{"formula": "Ag2CdGeTe3Se", "sg": "Cm", "xc": "r²SCAN", "EPC constant λ at a p-type doping level of 0.1 holes/atom (r2SCAN)": 0.33, "r2SCAN ωln for hole doping of 0.1 per atom [meV]": 5.7, "r2SCAN superconducting transition temperature from anisotropic theory with 0.1 holes per atom [K]": 0.0, "superconducting Tc at 0.1 holes/atom (r2SCAN) [K]": 0.0}
{"formula": "C40 TaSi2", "sg": "P6422", "case": "(20-21) surface", "xc": "r²SCAN", "work function Φ [eV]": 4.4, "experiment": "TaSi2 (P6222): work function 4.71 eV (298 K)"}
{"formula": "Li2PbSe3", "sg": "Cmc21", "xc": "HSE", "calculated band gap [eV]": 1.6}
{"formula": "wurtzite beryllium monoxide", "xc": "r²SCAN, for one domain at 0 K", "magnitude of the longitudinal piezoelectric coefficient d33 along c [pC/N]": 0.6}
{"formula": "Cd2TeSe", "sg": "P-4m2", "xc": "r²SCAN+rVV10", "calculated density [g/cm³]": 5.71, "energy relative to competing phases [meV per atom]": 15, "E_coh [eV/atom]": 2.57}
{"formula": "Pd3Zn4", "sg": "Immm", "case": "spin-orbit: if heavy", "xc": "r²SCAN", "r2SCAN square-wire resistivity ρ (w = 8 nm, T = 300 K, any SOC correction included) [uOhm cm]": 14.7}
{"formula": "BaCo2O4", "sg": "P21/m", "case": "temperature: 300", "xc": "Boltzmann equation in PET-MAD, on a structure that the potential relaxed and DFT didn't", "relative coherence contribution to the lattice thermal conductivity at room temperature (BTE, machine-learned potential) [%]": 2.00, "4ph share of the total scattering rate of heat-carrying phonons at room temperature (phonon BTE with an ML potential) [%]": 4.0, "phonon MFP at 50% of cumulative κL at room temperature from the Boltzmann transport equation with an MLIP [nm]": 26.7, "MLIP lattice thermal conductivity in the a direction at room temperature from the phonon BTE [W/mK]": 28.54, "lattice thermal conductivity along the b axis at room temperature from the Boltzmann transport equation with a machine-learning potential [W/mK]": 31.61, "phonon thermal conductivity along the c axis at room temperature from the BTE with an ML potential [W/mK]": 6.90}
{"formula": "Mg3Hg", "sg": "Pm-3m", "case": "(110) surface", "xc": "r²SCAN", "work function Φ [eV]": 3.8}
{"formula": "Hf2ZrO3", "sg": "P-62m", "xc": "r²SCAN", "shear modulus G [GPa]": 134, "Young's modulus [GPa]": 334}
{"formula": "TiSnF6", "sg": "P1", "xc": "r²SCAN", "remark": "without LO-TO splitting", "ω_max(Γ) [1/cm]": 693}
{"formula": "Mg8TiSn7N16", "sg": "P1", "xc": "r²SCAN", "bulk modulus B [GPa]": 133}
{"formula": "alpha-tin(II) tungstate", "xc": "r²SCAN+U", "atomic volume [Å^3/atom]": 14, "experiment": "volume 13.65 Å³/atom (diffraction)"}